Computed values

ordered Cd0.125Zn0.875S0.625Se0.375 (P3m1, trigonal) / PBEsol / hole effective mass mh* harmonically averaged over directions 0.435 m₀ / Hill shear modulus 29.03 GPa / modulus of elasticity (Hill average) 76.50 GPa / elastic constant C11 109.9 GPa / elastic constant C12 52.47 GPa
ZrVGe (zirconium vanadium germanide) (P4/nmm, tetragonal) / optPBE-vdW / average volume per atom 17.1 Å³/atom
MgBe2Zn2Se5 (magnesium beryllium zinc selenide) (R3m, rhombohedral) / r2SCAN (remark: without LO-TO splitting) / highest Γ-point phonon frequency 546 cm-1
Cs2NiBr5 (cesium nickel bromide) (I4mm, tetragonal) / SevenNet-l3i5 (machine-learned potential) / incompressibility 11 GPa
ordered Si0.5Ge0.5O2 (P1, triclinic), under 6 GPa / DD-PBE0+SOC / theoretical lowest direct band-gap energy E_dir 8.591 eV
As5B2Ga3 (Imm2, orthorhombic) / PBEsol (remark: without LO-TO splitting) / highest Γ-point phonon frequency 605 cm-1
KCa4Sb3 (potassium calcium antimonide) (P4/mmm, tetragonal) / PBEsol (remark: doubtful: the gap is so narrow that the bands may be crossed or inverted) / theoretical lowest direct band-gap energy E_dir 0.179 eV
As4Ga2In5N3 (R3m, rhombohedral) / PBEsol / average DOS within approximately ±0.4 eV of the Fermi level 0.157 states/eV per atom
FrNa3I4 (francium sodium iodide) (Cmmm, orthorhombic) / HSE06 / theoretical bandgap energy 4.10 eV
SrMgC2O6 (R-3), -1% biaxial strain in the (0001) plane / r2SCAN (remark: without LO-TO splitting) / highest Γ-point phonon frequency 1460 cm-1
Co3PtNi2 intermetallic (P3m1, trigonal) / PBEsol+SOC / net spin moment 1.12 μ_B/atom
BaLu3 (P4/mmm) / r2SCAN / D_calc 7.909 g/cc / mean distance to the closest neighbouring atom 3.451 Å / cell parameter a 3.567 Å / mean bond length between the Lu site and its 12 nearest neighbours 3.605 Å
ordered MgSe0.5S0.5 (P4/nmm, tetragonal), superlattice with a 2 + 2 repeat / r2SCAN / average volume per atom 19.0 Å³/atom
Ge2MgO6Ru (C2/m, monoclinic) / HSE03 (remark: doubtful) / theoretical bandgap energy 1.01 eV
ReSTe (P-6m2, hexagonal) / rVV10 / incompressibility 45 GPa
I2Sr2Te (P-3m1, trigonal) / rVV10 / formation energy from the elements -1.94 eV/atom
ordered Ga0.625Al0.375Sb0.5As0.5 (Amm2, orthorhombic), +3% uniaxial strain parallel to [100] / mBEEF / theoretical bandgap energy 0.48 eV
InGa2P3 (indium gallium phosphide) (P6_3mc, hexagonal) / r2SCAN / average volume per atom 22.0 Å³/atom
CSi3 (P-6m2, hexagonal), +0.75% equibiaxial strain in (0001) / PET-OMat-S (machine-learned potential) (remark: without LO-TO splitting) / highest Γ-point phonon frequency 750 cm-1
ordered HgSe0.5Te0.5 (P3m1, trigonal), +1.5% uniaxial strain parallel to [1-100] / r2SCAN / average volume per atom 32.6 Å³/atom
Mg3ZnCd (Imm2), at 0.5 GPa / HSE06 / average volume per atom 21.1 Å³/atom
IrNiIn4 intermetallic (P4/mmm, tetragonal) / PBEsol+DMFT / largest screened d-shell local moment in the paramagnetic phase 0.027 μ_B / largest instantaneous d-electron local moment 0.934 μ_B / quasiparticle mass enhancement 1.060
CMgN2 (R-3m, rhombohedral), +1% equibiaxial strain in (11-20) / PBE0 / theoretical lowest direct band-gap energy E_dir 6.631 eV
chalcopyrite AgGaS2 (I-42d, tetragonal) / PET-MAD-S 1.6 (machine-learned potential) / average volume per atom 21.5 Å³/atom; vs expt.: volume 21.15 Å³/atom (diffraction)
InGa2B2P5 (R3m) / PBEsol / lowest zone-centre optic mode frequency (negative when imaginary) 50.16 cm-1
InGa2AlSb4 (Amm2) / HSE06 / theoretical lowest direct band-gap energy E_dir 0.716 eV
Pb6STe6Zn (R3m, rhombohedral) / MACE-MPA-0 (machine-learned potential) / average volume per atom 32.7 Å³/atom
HgZnSeS (Cc) / r2SCAN50 / ΔH_mix relative to HgZnS2 (I-42d) and HgZnSe2 (I-42d) 3.930 meV/atom
zinc-blende AlP (F-43m), +2% uniaxial strain along [110], other dimensions held / rSCAN / strain energy 4.064 meV/atom / applied uniaxial stress (σ > 0 for tension) 3.259 GPa
ordered HfSn0.5Si0.5O4 (Cmm2, orthorhombic) / PET-OMat-S (machine-learned potential) / Hill shear modulus 109.4 GPa / modulus of elasticity (Hill average) 279.6 GPa / Poisson's ratio (Hill) 0.278 / longitudinal acoustic velocity (polycrystalline average) 6.815 km s⁻¹ / S-wave velocity of the polycrystalline material 3.779 km s⁻¹ / θD from elastic constants 556.7 K
SnBiO2Cl (I4mm) / rev-vdW-DF2 / incompressibility 47 GPa
PdPt2Bi2 intermetallic (R-3m, rhombohedral) / r2SCAN / average volume per atom 21.4 Å³/atom